Computed values

LiRuGe in P-3m1, #164 was studied in a learned potential, on a structure that the potential relaxed and DFT didn't, where its V_MLIP (MLIP-relaxed geometry, not DFT-relaxed) equals 13.20 Å³ per atom, its formation energy from a machine-learning potential on its own relaxed structure without DFT relaxation equals -0.266 eV/atom and its MLIP energy above competing phases (MLIP-relaxed structure, no DFT relaxation) equals 46 meV/atom.
Ba2RuO5 in P4/mmm, #123 was studied in a learned potential, on a structure that the potential relaxed and DFT didn't, where its V_MLIP (MLIP-relaxed geometry, not DFT-relaxed) equals 16.25 Å³ per atom, its formation energy from a machine-learning potential on its own relaxed structure without DFT relaxation equals -2.039 eV/atom and its MLIP energy above competing phases (MLIP-relaxed structure, no DFT relaxation) equals 101 meV/atom.
Measurements on CuAsS (Pnma) find a volume of 19.37 Å³/atom (diffraction) and a formation enthalpy of -64.11 kJ/mol (298 K, EMF with Cu+ solid electrolyte). CuAsS in Imm2, #44 was studied in a learned potential, on a structure that the potential relaxed and DFT didn't, where its V_MLIP (MLIP-relaxed geometry, not DFT-relaxed) equals 19.11 Å³ per atom, its formation energy from a machine-learning potential on its own relaxed structure without DFT relaxation equals -0.161 eV/atom and its MLIP energy above competing phases (MLIP-relaxed structure, no DFT relaxation) equals 80 meV/atom.
Na2BeC2O6 in P-1, #2 was studied in a learned potential, on a structure that the potential relaxed and DFT didn't, where its V_MLIP (MLIP-relaxed geometry, not DFT-relaxed) equals 11.22 Å³ per atom, its formation energy from a machine-learning potential on its own relaxed structure without DFT relaxation equals -2.010 eV/atom and its MLIP energy above competing phases (MLIP-relaxed structure, no DFT relaxation) equals 49 meV/atom.
Within a learned potential, on a structure that the potential relaxed and DFT didn't, Ho5Ni3Be in Pnma, #62 is found to have a V_MLIP (MLIP-relaxed geometry, not DFT-relaxed) of 20.58 Å³ per atom, a formation energy from a machine-learning potential on its own relaxed structure without DFT relaxation of -0.266 eV/atom and a MLIP energy above competing phases (MLIP-relaxed structure, no DFT relaxation) of 66 meV/atom.
Within a learned potential, on a structure that the potential relaxed and DFT didn't, Sm2MgN2S in P4/nmm is found to have a V_MLIP (MLIP-relaxed geometry, not DFT-relaxed) of 16.19 Å³ per atom, a formation energy from a machine-learning potential on its own relaxed structure without DFT relaxation of -1.653 eV/atom and a MLIP energy above competing phases (MLIP-relaxed structure, no DFT relaxation) of 37 meV/atom.
NdO5H7 in P2_1/m, #11 was studied in a learned potential, on a structure that the potential relaxed and DFT didn't, where its V_MLIP (MLIP-relaxed geometry, not DFT-relaxed) equals 8.90 Å³ per atom, its formation energy from a machine-learning potential on its own relaxed structure without DFT relaxation equals -1.596 eV/atom and its MLIP energy above competing phases (MLIP-relaxed structure, no DFT relaxation) equals 68 meV/atom.
Within a learned potential, on a structure that the potential relaxed and DFT didn't, Sr2NiTaO6 in I4/m is found to have a V_MLIP (MLIP-relaxed geometry, not DFT-relaxed) of 11.86 Å³ per atom, a formation energy from a machine-learning potential on its own relaxed structure without DFT relaxation of -2.789 eV/atom and a MLIP energy above competing phases (MLIP-relaxed structure, no DFT relaxation) of 34 meV/atom.
Rb5Tb2Te3 in P-6m2 was studied in a learned potential, on a structure that the potential relaxed and DFT didn't, where its V_MLIP (MLIP-relaxed geometry, not DFT-relaxed) equals 50.67 Å³ per atom, its formation energy from a machine-learning potential on its own relaxed structure without DFT relaxation equals -0.912 eV/atom and its MLIP energy above competing phases (MLIP-relaxed structure, no DFT relaxation) equals 112 meV/atom.
Within a learned potential, on a structure that the potential relaxed and DFT didn't, LiCuZnSi in F-43m, #216 is found to have a V_MLIP (MLIP-relaxed geometry, not DFT-relaxed) of 12.90 Å³ per atom, a formation energy from a machine-learning potential on its own relaxed structure without DFT relaxation of -0.084 eV/atom and a MLIP energy above competing phases (MLIP-relaxed structure, no DFT relaxation) of 104 meV/atom.
Within a learned potential, on a structure that the potential relaxed and DFT didn't, YFe2AsN in Cmcm, #63 is found to have a V_MLIP (MLIP-relaxed geometry, not DFT-relaxed) of 13.40 Å³ per atom, a formation energy from a machine-learning potential on its own relaxed structure without DFT relaxation of -0.787 eV/atom and a MLIP energy above competing phases (MLIP-relaxed structure, no DFT relaxation) of 73 meV/atom.
In experiments on CaBi2 (Cmcm), the volume is 30.82 Å³/atom (diffraction). Within a learned potential, on a structure that the potential relaxed and DFT didn't, CaBi2 in Cmmm, #65 is found to have a V_MLIP (MLIP-relaxed geometry, not DFT-relaxed) of 30.46 Å³ per atom, a formation energy from a machine-learning potential on its own relaxed structure without DFT relaxation of -0.591 eV/atom and a MLIP energy above competing phases (MLIP-relaxed structure, no DFT relaxation) of 15 meV/atom.
Ce2WO7 in P4/nmm, #129 was studied in a learned potential, on a structure that the potential relaxed and DFT didn't, where its V_MLIP (MLIP-relaxed geometry, not DFT-relaxed) equals 12.18 Å³ per atom, its formation energy from a machine-learning potential on its own relaxed structure without DFT relaxation equals -3.009 eV/atom and its MLIP energy above competing phases (MLIP-relaxed structure, no DFT relaxation) equals 167 meV/atom.
Within a learned potential, on a structure that the potential relaxed and DFT didn't, ScNiGe3 in Cmmm is found to have a V_MLIP (MLIP-relaxed geometry, not DFT-relaxed) of 16.64 Å³ per atom, a formation energy from a machine-learning potential on its own relaxed structure without DFT relaxation of -0.468 eV/atom and a MLIP energy above competing phases (MLIP-relaxed structure, no DFT relaxation) of 47 meV/atom.
Be2GeB2O7 in Imm2, #44 was studied in a learned potential, on a structure that the potential relaxed and DFT didn't, where its V_MLIP (MLIP-relaxed geometry, not DFT-relaxed) equals 7.98 Å³ per atom, its formation energy from a machine-learning potential on its own relaxed structure without DFT relaxation equals -2.606 eV/atom and its MLIP energy above competing phases (MLIP-relaxed structure, no DFT relaxation) equals 75 meV/atom.
Within a learned potential, on a structure that the potential relaxed and DFT didn't, Li4NiAu3O8 in C2/m, #12 is found to have a V_MLIP (MLIP-relaxed geometry, not DFT-relaxed) of 10.58 Å³ per atom, a formation energy from a machine-learning potential on its own relaxed structure without DFT relaxation of -1.026 eV/atom and a MLIP energy above competing phases (MLIP-relaxed structure, no DFT relaxation) of 125 meV/atom.
Within a learned potential, on a structure that the potential relaxed and DFT didn't, Co2Ag15O3 in P-3m1, #164 is found to have a V_MLIP (MLIP-relaxed geometry, not DFT-relaxed) of 14.76 Å³ per atom, a formation energy from a machine-learning potential on its own relaxed structure without DFT relaxation of -0.276 eV/atom and a MLIP energy above competing phases (MLIP-relaxed structure, no DFT relaxation) of 67 meV/atom.
ZrICl in P2_1/m, #11 was studied in a learned potential, on a structure that the potential relaxed and DFT didn't, where its V_MLIP (MLIP-relaxed geometry, not DFT-relaxed) equals 26.42 Å³ per atom, its formation energy from a machine-learning potential on its own relaxed structure without DFT relaxation equals -1.411 eV/atom and its MLIP energy above competing phases (MLIP-relaxed structure, no DFT relaxation) equals 76 meV/atom.
Experimentally, Bi3O4Cl (C2/c) has a volume of 18.66 Å³/atom (293 K, diffraction). Within a learned potential, on a structure that the potential relaxed and DFT didn't, Bi3O4Cl in P4/mmm, #123 is found to have a V_MLIP (MLIP-relaxed geometry, not DFT-relaxed) of 16.89 Å³ per atom, a formation energy from a machine-learning potential on its own relaxed structure without DFT relaxation of -1.240 eV/atom and a MLIP energy above competing phases (MLIP-relaxed structure, no DFT relaxation) of 8 meV/atom.
CsB2F7 in C2, #5 was studied in a learned potential, on a structure that the potential relaxed and DFT didn't, where its V_MLIP (MLIP-relaxed geometry, not DFT-relaxed) equals 17.70 Å³ per atom, its formation energy from a machine-learning potential on its own relaxed structure without DFT relaxation equals -3.172 eV/atom and its MLIP energy above competing phases (MLIP-relaxed structure, no DFT relaxation) equals 14 meV/atom.
Within a learned potential, on a structure that the potential relaxed and DFT didn't, SrGe2N2 in P-3m1, #164 is found to have a V_MLIP (MLIP-relaxed geometry, not DFT-relaxed) of 16.08 Å³ per atom, a formation energy from a machine-learning potential on its own relaxed structure without DFT relaxation of -0.110 eV/atom and a MLIP energy above competing phases (MLIP-relaxed structure, no DFT relaxation) of 465 meV/atom.
Within a learned potential, on a structure that the potential relaxed and DFT didn't, Ni2PdBe2 in I4mm, #107 is found to have a V_MLIP (MLIP-relaxed geometry, not DFT-relaxed) of 9.99 Å³ per atom, a formation energy from a machine-learning potential on its own relaxed structure without DFT relaxation of -0.406 eV/atom and a MLIP energy above competing phases (MLIP-relaxed structure, no DFT relaxation) of 39 meV/atom.
Within a learned potential, on a structure that the potential relaxed and DFT didn't, Ba2Ga3Ge9 in Ia-3d, #230 is found to have a V_MLIP (MLIP-relaxed geometry, not DFT-relaxed) of 24.83 Å³ per atom, a formation energy from a machine-learning potential on its own relaxed structure without DFT relaxation of -0.178 eV/atom and a MLIP energy above competing phases (MLIP-relaxed structure, no DFT relaxation) of 130 meV/atom.
NaLaVO4 in I4mm, #107 was studied in a learned potential, on a structure that the potential relaxed and DFT didn't, where its V_MLIP (MLIP-relaxed geometry, not DFT-relaxed) equals 12.58 Å³ per atom, its formation energy from a machine-learning potential on its own relaxed structure without DFT relaxation equals -2.904 eV/atom and its MLIP energy above competing phases (MLIP-relaxed structure, no DFT relaxation) equals 65 meV/atom.
Tl6Ni5P4O18 in P-1, #2 was studied in a learned potential, on a structure that the potential relaxed and DFT didn't, where its V_MLIP (MLIP-relaxed geometry, not DFT-relaxed) equals 14.58 Å³ per atom, its formation energy from a machine-learning potential on its own relaxed structure without DFT relaxation equals -1.714 eV/atom and its MLIP energy above competing phases (MLIP-relaxed structure, no DFT relaxation) equals 52 meV/atom.
KHgCoF6 in I-4 was studied in a learned potential, on a structure that the potential relaxed and DFT didn't, where its V_MLIP (MLIP-relaxed geometry, not DFT-relaxed) equals 15.71 Å³ per atom, its formation energy from a machine-learning potential on its own relaxed structure without DFT relaxation equals -2.100 eV/atom and its MLIP energy above competing phases (MLIP-relaxed structure, no DFT relaxation) equals 73 meV/atom.
K3BiOsVO8 in P1, #1 was studied in a learned potential, on a structure that the potential relaxed and DFT didn't, where its V_MLIP (MLIP-relaxed geometry, not DFT-relaxed) equals 16.15 Å³ per atom, its formation energy from a machine-learning potential on its own relaxed structure without DFT relaxation equals -1.734 eV/atom and its MLIP energy above competing phases (MLIP-relaxed structure, no DFT relaxation) equals 86 meV/atom.
Within a learned potential, on a structure that the potential relaxed and DFT didn't, LuBiO3 in P2_1/m, #11 is found to have a V_MLIP (MLIP-relaxed geometry, not DFT-relaxed) of 13.81 Å³ per atom, a formation energy from a machine-learning potential on its own relaxed structure without DFT relaxation of -2.548 eV/atom and a MLIP energy above competing phases (MLIP-relaxed structure, no DFT relaxation) of 46 meV/atom.
Within a learned potential, on a structure that the potential relaxed and DFT didn't, RbNaZrF6 in Pnma, #62 is found to have a V_MLIP (MLIP-relaxed geometry, not DFT-relaxed) of 17.71 Å³ per atom, a formation energy from a machine-learning potential on its own relaxed structure without DFT relaxation of -3.617 eV/atom and a MLIP energy above competing phases (MLIP-relaxed structure, no DFT relaxation) of 18 meV/atom.
Within a learned potential, on a structure that the potential relaxed and DFT didn't, Cu2VPN4 in I-4, #82 is found to have a V_MLIP (MLIP-relaxed geometry, not DFT-relaxed) of 10.26 Å³ per atom, a formation energy from a machine-learning potential on its own relaxed structure without DFT relaxation of -0.262 eV/atom and a MLIP energy above competing phases (MLIP-relaxed structure, no DFT relaxation) of 171 meV/atom.
Sc3Pt2 in P4/mbm, #127 was studied in a learned potential, on a structure that the potential relaxed and DFT didn't, where its V_MLIP (MLIP-relaxed geometry, not DFT-relaxed) equals 19.34 Å³ per atom, its formation energy from a machine-learning potential on its own relaxed structure without DFT relaxation equals -1.039 eV/atom and its MLIP energy above competing phases (MLIP-relaxed structure, no DFT relaxation) equals 49 meV/atom.
LiCoSbO4 in C2/m was studied in a learned potential, on a structure that the potential relaxed and DFT didn't, where its V_MLIP (MLIP-relaxed geometry, not DFT-relaxed) equals 11.70 Å³ per atom, its formation energy from a machine-learning potential on its own relaxed structure without DFT relaxation equals -1.681 eV/atom and its MLIP energy above competing phases (MLIP-relaxed structure, no DFT relaxation) equals 88 meV/atom.